DFT results

When the (100) facet of Pd5Ni2 [I4/mmm, no. 139] (4.0 Å film) is calculated with DFT (r2SCAN) (remark: doubtful: it includes the strain energy of another functional's geometry), the surface energy γ is 1.85 J/m2.
When the (100) surface of SrCaCr2O8 [I-4m2] (7.4 Å film) is calculated with SG4 (remark: doubtful: it includes the strain energy of another functional's geometry), the surface energy γ is 0.24 J/m2.
When Heusler Rh2NiSn is calculated with PET-OMat-S (machine-learned potential), the volume per atom is 14.8 Å³ per atom. As measured, it has a volume of 14.44 Å³/atom (diffraction).
When Sn2TeSe6 [C2/m, no. 12] is calculated with rVV10, the formation energy per atom is -0.19 eV atom⁻¹.
We ran DFT (LDA) on a neutral missing Mg atom (VMg) (site 2 of 2) in Mg2CdO3 [Cc, no. 9] (36-atom cell, from the pure elements) (remark: doubtful: it includes the strain energy of another functional's geometry) and found that its energy of formation is 9.30 eV.
When LaY3Co2In2 [Cm, no. 8] is calculated with DFT (r2SCAN), the density ρ is 6.350 g/cm3, the mean NN distance is 2.641 Å, the lattice parameter along the a axis is 14.97 Å, the unit cell dimension b is 3.728 Å, the lattice parameter c is 7.062 Å and the interaxial angle β in the conventional cell is 92.36 degrees.
When a (11-20) film of ScPdSi (about 11 Å thick (on the ordered crystal's own axes)) is calculated with hybrid DFT (HSE06), the electronic density of states near the Fermi level (within about 0.2 eV) is 0.317 states/eV per atom.
When a Ge-for-Al substitution (GeAl) (site 5 of 5) in In2GaAl5As8 [Pm, no. 6] (1 in 10) is calculated with hybrid DFT (HSE06) (remark: doubtful: it includes the strain energy of another functional's geometry), the substitution energy E_sub is 2.08 eV.
We ran DFT (r2SCAN) on the (001) facet of SrPdSi [P213, no. 198] (9.7 Å film) and found that its surface energy γ is 1.14 J/m2.
We ran r2SCAN+D3(BJ) on SrCu7O12 [Im-3, no. 204] and found that its electronic density of states near the Fermi level (within about 0.4 eV) is 0.412 states/eV per atom.
When the (101) facet of Rb2PdI6 [I4/m, no. 87] (12.7 Å film) is calculated with hybrid DFT (HSE06), the surface energy γ is 0.05 J/m2.
We ran DFT (r2SCAN) on Ti3WMo2B4 [Amm2, no. 38] and found that its lattice parameter along the a axis is 3.158 Å, its unit cell dimension b is 8.447 Å and its lattice parameter c is 8.468 Å.
We ran hybrid DFT (HSE06) on the neutral Kr interstitial (Kr_{i}) in Sn2GeTe4 [P-1, no. 2] (35-atom cell, from the pure elements) (remark: doubtful: it includes the strain energy of another functional's geometry) and found that its energy of formation is 2.49 eV.
When the (100) facet of Sc2MnRh3 [Cmmm, no. 65] (4.4 Å film) is calculated with DFT (LDA), the vacuum work function is 4.03 eV.
When a Sb-for-Si substitution (Sb_{Si}) (next to 3 Si, 5 Ta and 2 V) in Ta4V2Si5 [C2/c, no. 15] (1 in 20) is calculated with hybrid DFT (HSE06), the electronic density of states near the Fermi level (within about 0.4 eV) is 0.422 states/eV per atom.
We ran DFT (r2SCAN) on the (001) facet of LiBiF4 [I41/a, no. 88] (5.6 Å film) and found that its surface energy γ is 0.63 J/m2.